When matlockite-type barium fluorochloride is calculated with DFT (PBEsol), the orientation-averaged shear modulus G is 20.6 GPa, the tensile modulus (isotropic) is 54.1 GPa, the orientation-averaged Poisson's ratio is 0.312, the single-crystal elastic constant C11 is 77.7 GPa, the single-crystal elastic constant C12 is 27.4 GPa and the single-crystal elastic constant C13 is 38.2 GPa. Experiment gives BaClF (P4/nmm) a C11 of 71.9 GPa (sound velocities), a C12 of 28.2 GPa (sound velocities) and a C13 of 31.9 GPa (sound velocities).
We ran HSE06, corrected for spin-orbit coupling on iridarsenite (iridium diarsenide) and found that its theoretical band gap is 1.39 eV. When it is measured, the optical gap is 1.0 eV (arsenopyrite type, powder, 298 K, approximate value, diffuse reflectance).